Calculated properties

crystal, space group, system, lab value, method, mean atomic volume [Å^3/atom]
Al₅GaP₄As₂, "Cm, #8", +1% (001) biaxial strain, -, r²SCAN, 21.5
W₅Ta, "C2/m, #12", -, -, EAM (force field), 16.1
Pt₃OsY₂Si₄, "P4̄m2, #115", +2.4% (001) biaxial strain, -, PET-OMat-S (machine-learned potential), 17.5
Nb₂CaO₆, "C2/m, #12", -, Nb2CaO6 (Pbcn): volume = 12.41 Å³/atom (diffraction), MS-B86bl, 14.3
FeCuBr₂I₂, "P1, #1", +1% (001) biaxial strain, -, GGA-PBEsol, 31.7
Ag5F4I, I4/m, -, -, r²SCAN, 17.2
Ge₂H₁₂B₂N₂, "P2₁/c, #14", P = 2 GPa, -, rVV10, 8.6
Y₄Sb₃Bi, "P2/c, #13", -, -, GGA-PBEsol, 29.1